crystal, symmetry, method, cell volume per atom [A^3/atom], lab value
BaF (barium monofluoride), Fm-3m, DFT-PBE, 23.8, -
TmAg4Al, R3m, DFT-r2SCAN, 18.4, -
YbSb2O4Cl, P4/mmm, DFT-r2SCAN, 15.4, -
Sr2PO3F3, Cc, DFT-r2SCAN, 13.9, -
FeCoSn, P63/mmc, DFT-PBE, 14.4, -
K2LiCuSe2, P-4m2, DFT-r2SCAN, 23.4, -
TiMo4As4, Cm, DFT-r2SCAN, 17.1, -
ThPb, P213, DFT-PBE, 31.6, ThPb (I41/amd): volume 29.15 Å³/atom (diffraction)
Cr2GaC (chromium gallium carbide), P63/mmc, DFT-r2SCAN, 11.9, -
CuMg(OH)4, Pm, r²SCAN+D3, 8.4, -
Li2RhF7, Cccm, DFT-PBE, 14.2, -
LiTiVF6, C2/c, DFT-r2SCAN, 11.2, -
Ba(ClO4)2 (barium perchlorate), Fddd, DFT-r2SCAN, 13.9, "volume 13.84 Å³/atom (298 K, diffraction)"
NaPrMn2O6, Imm2, DFT-r2SCAN, 10.4, -
CaFeSiN3, Cc, DFT-r2SCAN, 12.1, -
Y2FeNi6, R-3m, DFT-r2SCAN, 14.1, -